- monoclinic Hf<sub>2</sub>Zr<sub>5</sub>N<sub>7</sub> (space group C2/m), ε<sub>biax</sub> = +2.4% in the (010) plane: PET-OMat-S (machine-learned potential) mean atomic volume 12 Å³/atom
- orthorhombic Ru<sub>3</sub>IrO<sub>8</sub> (space group Cmmm): WC N(E) within ~0.4 eV of E<sub>F</sub> 0.550 states/eV per atom
- chalcopyrite BeSnAs2 (space group I-42d): DFT-PBEsol (remark: without LO-TO splitting) ω<sub>max</sub>(Γ) 532 cm⁻¹
- monoclinic Ti<sub>3</sub>NiSi<sub>4</sub> (space group Pm), at 7.5 GPa: PET-OMat-S (machine-learned potential) mean atomic volume 13 Å³/atom
- orthorhombic AlB<sub>3</sub>N<sub>2</sub>As<sub>2</sub> (space group Pmm2): HSE06@PBE (remark: doubtful: the step to a band edge, which was taken from another method's bands, may not hold here) computed VBM–CBM gap 1.1 eV
- Bi<sub>4</sub>Te<sub>3</sub>Se<sub>3</sub>, freestanding sheet: DFT-PBE conduction band minimum below the vacuum level 4.8 eV
- KLaRu2O6 (space group P4/mmm), +2.4% uniaxial strain along [001]: DFT-PBE average strain perpendicular to the loading direction -0.936 %
- La1 Rb1 S2 (space group R-3m, rhombohedral), +2% biaxial strain parallel to (0001), zero out-of-plane strain: HSE06@PBE computed VBM–CBM gap 3.6 eV; vs experimental value: La1 Rb1 S2 (R-3m): band gap 3.84 eV (doped, band edge in photoluminescence excitation)
- NASICON-type RbSn<sub>2</sub>P<sub>3</sub>O<sub>12</sub>, -0.8% uniaxial deformation along [0001]: PET-MAD-S 1.6 (machine-learned potential) mean atomic volume 13 Å³/atom; vs experimental value: unstrained RbSn2P3O12 (R-3): volume 13.39 Å³/atom (293 K, diffraction)
- trigonal AgPd<sub>2</sub>AuSb<sub>2</sub> (space group P3m1): DFT-PBEsol ΔH<sub>f</sub> -0.1 eV atom⁻¹
- Si4CGe3 (space group Amm2): DFT-PBEsol mean atomic volume 18 Å³/atom
- cubic PbTiO3 (space group Pm-3m): DFT-PBE arithmetic mean of the Voigt and Reuss shear moduli 91.09 GPa, Young's modulus (Voigt–Reuss–Hill average) 232.7 GPa, elastic constant C<sub>11</sub> 283.6 GPa, elastic constant C<sub>12</sub> 119.0 GPa, elastic constant C<sub>44</sub> 97.48 GPa; vs experimental value: C11 234 GPa (cubic paraelectric, 783 K), C44 62 GPa (cubic paraelectric, 783 K); PbTiO3 (P4mm): Young's modulus 81 GPa (298 K)
- 2H-copper indium oxide (space group P6<sub>3</sub>/mmc): PET-OMAD-S (machine-learned potential) mean atomic volume 14 Å³/atom; vs experimental value: CuInO2 (R-3m): volume 13.60 Å³/atom (diffraction)
- NaCu3S2 (space group C2/m): DFT-PBE (remark: doubtful) direction-averaged hole mass m<sub>h</sub> (harmonic mean) 0.881 m_0
- orthorhombic silica (SiO<sub>2</sub>) (space group Pna2<sub>1</sub>), +1.5% uniaxial deformation along [001]: PW91 computed direct band gap 5.975 eV; vs experimental value: unstrained SiO2 (P42/mnm): optical gap 8.75 eV (single crystal, 290 K, optical absorption threshold)
- rutile TaO2 (space group P42/mnm): PET-MAD-S 1.6 (machine-learned potential) mean atomic volume 12 Å³/atom; vs experimental value: TaO2 (I41/a): volume 11.31 Å³/atom (diffraction)
- monoclinic titanium orthosilicate (TiSiO<sub>4</sub>) (space group P2), [100]–[001] shear strain: +1.5%: MACE-MPA-0 (machine-learned potential) strain energy per atom 0.286 meV per atom, shear stress τ 0.381 GPa
- beta-tin-type indium antimonide, ε<sub>biax</sub> = +1.6% in the (001) plane: DFT-PBEsol (001) out-of-plane strain -0.509 %
- Sb<sub>2</sub>SeTe<sub>2</sub>, freestanding sheet, both in-plane lattice constants changed by +0.75%: DFT-r2SCAN (remark: doubtful) ionisation energy 5.7 eV
- ScBa2BiO6 (space group Fm-3m), P4/mmm order with 100% unlike pairs: MACE-MPA-0 (machine-learned potential) bulk modulus B<sub>0</sub> 116 GPa
- trigonal Al<sub>3</sub>B<sub>5</sub>N<sub>8</sub> (space group P3m1): r2SCAN+D3(BJ) mean atomic volume 10 Å³/atom
- monoclinic YSc<sub>4</sub>InN<sub>6</sub> (space group C2/m): DFT-r2SCAN direction-averaged hole mass m<sub>h</sub> (harmonic mean) 0.485 m_0
- β-tin nitride: DFT-r2SCAN ΔH<sub>f</sub> 0.2 eV atom⁻¹
- La5N4Sb (space group C2/m), -1.5% biaxial strain in the (010) plane, other dimensions held: DFT-PBEsol N(E) within ~0.2 eV of E<sub>F</sub> 0.183 states/eV per atom, strain energy per atom 4.942 meV per atom, mean in-plane normal stress in the tension-positive convention -2.318 GPa